Calculated properties

rhombohedral magnesium hexafluorotitanate (R-3, #148)
functional: r2SCAN
softest optical mode frequency at q = 0 (negative if unstable): 79.37 cm-1
average κL at 300 K: 4.423 W/mK
basal-plane (⊥ c) lattice thermal conductivity at T = 300 K: 4.030 W/mK
c-axis component of the lattice thermal conductivity tensor at 300 K: 5.208 W/mK
direction-averaged lattice contribution to the thermal conductivity at 300 K with every element isotopically pure: 4.440 W/mK

NiPtF6 (R-3)
functional: LDA
V/N: 10.8 Å^3/atom
lab value: volume = 12.00 Å³/atom (diffraction)

monoclinic PbTl₂HgBr₄ (C2/m, #12)
functional: PBEsol
V/N: 32.4 Å^3/atom

orthorhombic Mo₃Ta₂ (Fmmm, #69)
functional: rev-vdW-DF2
ΔHf: -0.07 eV atom⁻¹

Ca2TiSnO6 (Fm-3m)
functional: MS2
remark: doubtful
hole effective mass mh* harmonically averaged over directions: 1.127 m0

hexagonal MoW₃Se₈ (P-6m2, #187), -2.4% biaxial strain in the (0001) plane
functional: HSE06
calculated direct gap Eg,dir: 1.955 eV

hcp Ru (P63/mmc), -3% uniaxial strain along [11-20]
functional: r2SCAN
softest optical mode frequency at q = 0 (negative if unstable): 192.8 cm-1

rhombohedral nickel(II) oxide (R-3m, #166), -3% uniaxial strain along [1-100]
functional: mBEEF
maximum site-projected spin moment: 1.566 Bohr magnetons
energy difference ΔE with respect to the unstrained lattice: 7.349 meV/atom
stress along the uniaxial loading direction (positive for tension): -7.094 GPa
lab value: unstrained NiO (rhombohedral, R-3m): ordered moment = 2 μB (for Ni, neutron diffraction)

orthorhombic AlIrCoTi (Pmmm, #47)
functional: r2SCAN
V/N: 13.5 Å^3/atom

Cs3KAu2AsP (Pm)
functional: PBEsol
remark: without LO-TO splitting
top zone-centre optical mode: 296 cm-1

hexagonal AlTa (P6₃/mmc, #194)
functional: PBEsol
incompressibility: 165 GPa

trigonal In₂Cu₂Co (P3m1, #156), at 16 GPa
functional: LDA (VWN)
magnetic moment per atom: 0.00 Bohr magnetons per atom